DFT results

* fcc tin, +2.4% [111] uniaxial strain: DFT (LDA) (remark: doubtful: the k-mesh, or the interpolation on it, may be too coarse) ΔE vs. the undeformed cell -2.432 meV atom⁻¹, uniaxial stress σ (positive in tension) -0.152 GPa
* yttrium oxyselenide [P-3m1], -2% [0001] uniaxial strain: HSE06@PBE calculated band gap 3.35 eV
* ScYO3 [R3c], -1.5% uniaxial strain along [0001]: mBJ calculated band gap 5.74 eV; vs observed: ScYO3 (amorphous): band gap = 6.0 eV (film)
* B2 nitinol: DFT (LDA) N(E) within ~0.2 eV of EF 1.343 states/eV per atom, mean Fermi speed 3.561 10⁵ m/s
* Au3Ag3Ga2 [P-6m2]: PET-OMat-S (machine-learned potential) V/N 17.6 Å³ per atom
* YAg2ScH8 [I-4]: DFT (LDA) effective mass of electrons 0.45 mₑ
* orthorhombic yttrium chromite, (100) in-plane biaxial strain of +2%: DFT-r2SCAN (remark: not the ground state) cell length a 5.450 Å, b-axis length 7.704 Å, c 5.351 Å, ρ_calc 5.584 g/cc, ⟨dNN⟩ 2.053 Å, smallest first-neighbour distance of yttrium 2.253 Å; vs observed: YCrO3 (orthorhombic distorted perovskite, Pnma): a = 5.512, b = 7.535, c = 5.246 Å (ceramic, 300 K, Pnma setting, powder XRD, on the paper's own axes); unstrained YCrO3 (perovskite, Pnma): density = 5.746 g/cm³ (from unit-cell volume)
* ZnSnPAs [I2_12_12_1], -0.75% [001] uniaxial strain: DFT-PBEsol longest center-to-vertex distance in the As coordination polyhedron 2.599 Å, mean lateral strain ε_lat 0.256 %
* NiAuCu2In2 [P3m1]: WC V/N 15.3 Å³ per atom
* Mg2CdIn2SiO8 [Cm], (001) in-plane biaxial strain of -0.8%: DFT-r2SCAN (remark: doubtful) hole eff. mass (directional harmonic avg.) 2.340 mₑ
* HfZr2TiO8 [C2/m]: DFT-r2SCAN calculated band gap 2.92 eV
* Sc5Al2N7 [C2/m]: MS2 (remark: doubtful) effective mass of electrons 0.32 mₑ